Calculated properties

GaZnCr4 (space group P4/nmm) by DFT-r2SCAN (remark: not the ground state; doubtful) → net magnetic moment 0.05 μB/atom
C10H8N2 (space group P2_1/c), at 1.5 GPa by HSE06+D3 → volume 9.4 Å³/atom; vs experimental value: C10H8N2 (P21/c) at ambient pressure: volume 10.67 Å³/atom (100 K, diffraction)
Ge4Si7C (space group P3m1), +0.75% biaxial strain in the (0001) plane by DFT (LDA) → energy relative to the unstrained cell 1.343 meV/atom, mean in-plane stress, positive in tension 1.524 GPa
Sc2AlInS6 (space group Cm) by rev-vdW-DF2 (remark: doubtful: the cells may differ in a second way, such as a distortion that only some of them made, so their differences needn't come from the stated change) → lattice constant a 18.02 Å, β of the conventional cell 97.23 °
Al6WTi (space group C2/m), -1% uniaxial strain along [100] by DFT-PBEsol → theoretical band gap 0.00 eV
AgCu2Au (space group P4/mmm) by HSE12s → lowest optical phonon at the zone centre (negative if imaginary) 93.88 cm⁻¹
Y2MgTe4 (space group R-3m) by PET-MAD-S 1.6+D3(BJ) (machine-learned potential) → lowest optical phonon at the zone centre (negative if imaginary) 32.29 cm⁻¹
α-quartz germanium dioxide (space group P3_121) by AM05 → volume 13.6 Å³/atom; vs experimental value: volume 13.53 Å³/atom (diffraction)
Pt5Ni (space group P4/mmm), spins ferromagnetic by DFT-r2SCAN → density of states within about 0.4 eV of the Fermi level 1.104 states/eV per atom, spin polarisation near the Fermi level -24.14 %, largest spin moment on one atom 1.074 μB
Sr4Sb2S (space group I4/mmm) by vdW-DF2 → volume 39.2 Å³/atom
TaScSr2O6 (space group P4/mmm) by SevenNet-0 (machine-learned potential) → bulk modulus 149 GPa
Na3CrH6 (space group C2/m) by DFT-PBEsol → lowest optical phonon at the zone centre (negative if imaginary) 99.62 cm⁻¹